Crystal; Space group; Case; lab value; Functional; Remark; Result
Cs2Mn2Ge2O7; P-31m; -; -; DFT (r2SCAN); -; magnetization M 0.00 Bohr magnetons per atom
Ti2Pt2SiGe; P-4m2, no. 115; uniaxial strain ∥ [100]: -2.4%; -; DFT (PBE); -; "E_strain 5.760 meV per atom; uniaxial stress (tension positive) -4.254 GPa"
MgN2; I4/mmm, no. 139; -; -; DFT (PBEsol); without LO-TO splitting; highest phonon wavenumber at q = 0 (without LO–TO splitting) 1504 1/cm
ordered Zr0.5Ti0.5N; P-6m2, no. 187; +1.5% (0001) biaxial strain; -; DFT (PBEsol); -; "unit-cell edge length a 3.094 angstrom; unit-cell parameter c 5.224 angstrom; mass per unit volume 6.408 g/cm3; average distance from each atom to its closest neighbor 2.195 angstrom; shortest center-to-vertex distance in the Ti coordination polyhedron 2.176 angstrom; maximum first-shell bond length around titanium 2.176 angstrom"
CuAlO2; R3m; -; CuAlO2 (R-3m): bulk modulus = 200 GPa (high-pressure X-ray diffraction); MACE-MPA-0 (machine-learned potential); -; bulk elastic modulus 111 GPa
Rb3Cl2Br; P-3m1, no. 164; -; -; PET-OMat-S (machine-learned potential); -; V/N 33.8 A^3/atom
W2AuAl5; P4/mmm, no. 123; -; -; SCAN; doubtful; DOS within ~0.2 eV of E_F 0.163 states/eV per atom
AuIn4; C2/m, no. 12; -; -; PBE+SOC; -; calculated bandgap energy 0.00 eV
RuIrGeSi; P4mm, no. 99; -; -; DFT (PBE); -; "DOS within ~0.2 eV of E_F 0.499 states/eV per atom; average v_F 4.729 10⁵ m/s"
KFeTe2; C2/c, no. 15; -; -; PET-OMat-S (machine-learned potential); -; V/N 33.1 A^3/atom
gallium(II) telluride; -; two-dimensional structure, uniaxial strain ε_yy = +4%, y in-plane and ⊥ shortest lattice vector; -; DFT (r2SCAN); -; CBM depth below vacuum 3.37 eV
MnFeNi6; P4/mmm, no. 123; -; -; MACE-MPA-0 (machine-learned potential); -; "G_H 99.37 GPa; isotropic Young's modulus in the Voigt–Reuss–Hill (VRH) scheme 255.2 GPa; elastic constant C11 289.1 GPa; elastic constant C12 151.0 GPa; elastic constant C13 153.2 GPa; elastic constant C33 282.4 GPa"
TaW4Mo3; Cmmm, no. 65; -; -; PET-MAD-S 1.6 (machine-learned potential); -; V/N 16.1 A^3/atom
TaCoAl10; R-3, no. 148; -0.8% (0001) biaxial strain; -; DFT (PBEsol); -; "unit-cell edge length a 4.870 angstrom; unit-cell parameter c 26.25 angstrom; mass per unit volume 4.709 g/cm3; average distance from each atom to its closest neighbor 2.676 angstrom; shortest center-to-vertex distance in the Ta coordination polyhedron 2.769 angstrom; maximum first-shell bond length around tantalum 2.812 angstrom"
aluminium antimonide; -; -; electronic permittivity = 10.24, refractive index = 3.4 (zincblende, at 785 nm); DFT (PBE); doubtful; "orientationally averaged electronic relative permittivity ε_r,∞ 12.04; n_avg (long-wavelength limit, mean over directions) 3.470"
MgHg2SeTe2; P3m1, no. 156; +2.25% [0001]/[11-20] shear strain; -; DFT (LDA); -; stress in shear 0.267 GPa
MgHf2O5; Cmcm; +2.25% uniaxial strain along [001]; -; PET-OMat-S (machine-learned potential); -; V/N 13.6 A^3/atom
ordered Mg0.5Hg0.5Se; P63mc, no. 186; -; -; DFT (PBE); without LO-TO splitting; highest phonon wavenumber at q = 0 (without LO–TO splitting) 290 1/cm
Li2HfMoO6; R-3, no. 148; -; -; SevenNet-0 (machine-learned potential); -; V/N 11.1 A^3/atom
In2GaSb3; Imm2, no. 44; -; -; optB88-vdW; without LO-TO splitting; highest phonon wavenumber at q = 0 (without LO–TO splitting) 210 1/cm
ordered Ge1.5Si1.5N4; P-6, no. 174; uniaxial strain ∥ [0001]: -1%; -; optB88-vdW; -; calculated E_g (direct) 2.928 eV
Mg4HfSiO8; F-43m, no. 216; -; -; MACE-MPA-0 (machine-learned potential); -; lowest zone-centre optic mode frequency (negative when imaginary) 141.4 1/cm
ordered Mg0.5Zn0.5O; Pmn21, no. 31; -0.8% (001) biaxial strain; -; DFT (PBE); -; V/N 12.2 A^3/atom
HgPtO2; R-3m; -; -; DFT (PBE); -; "mass per unit volume 11.47 g/cm3; average distance from each atom to its closest neighbor 2.022 angstrom; unit-cell edge length a 3.306 angstrom; average of the 6 shortest interatomic distances from the Hg site 2.340 angstrom"